DFT results

| Crystal | Symmetry | Case | experimental value | Theory | Remark | Result |
|---|---|---|---|---|---|---|
| Hf2N | P4_2/mnm | on the lattice of Ti2N | - | DFT-PBEsol | doubtful: the average over energy may be far from the value at the Fermi level itself, and can even change the other way | density of states within about 0.2 eV of the Fermi level 0.446 states/eV per atom |
| ordered AlP0.25As0.75 | Cm | -0.75% biaxial strain in the (001) plane | - | DFT-PBEsol | without LO-TO splitting | highest zone-center phonon 410 cm-1 |
| LiScO2 | I4_1/amd | - | - | DFT-PBEsol | - | static dielectric constant 24.0 |
| PbHgS2 | P-6m2 | - | - | optB86b-vdW | - | calculated band gap 0.00 eV |
| TaW2 | Fmmm | -0.75% biaxial strain in the (001) plane | - | SevenNet-0 (machine-learned potential) | - | lowest optical phonon at the zone centre (negative if imaginary) 61.77 cm⁻¹ |
| SiO2 | I4_1/amd | - | SiO2 (P3221): volume 12.55 Å³/atom (diffraction) | MACE-MPA-0+D3(BJ) (machine-learned potential) | - | volume 8.8 Å³/atom |
| ordered Sc0.75In0.25N | I4/mmm | - | - | DFT-PBE | - | density 5.339 g/cm³; mean distance to the nearest neighbour 2.249 Å; lattice constant a 4.558 Å; lattice constant c 9.153 Å; mean distance from the In site to its 6 nearest neighbours 2.312 Å |
| Sb2SSeTe | R3m | -1.5% biaxial strain in the (0001) plane | - | PBE+D3(BJ) | - | lattice constant a 3.997 Å; lattice constant c 28.68 Å; density 6.052 g/cm³; mean distance to the nearest neighbour 2.857 Å; shortest distance from Te to its first shell of neighbours 2.940 Å; longest distance from Te to its first shell of neighbours 2.940 Å |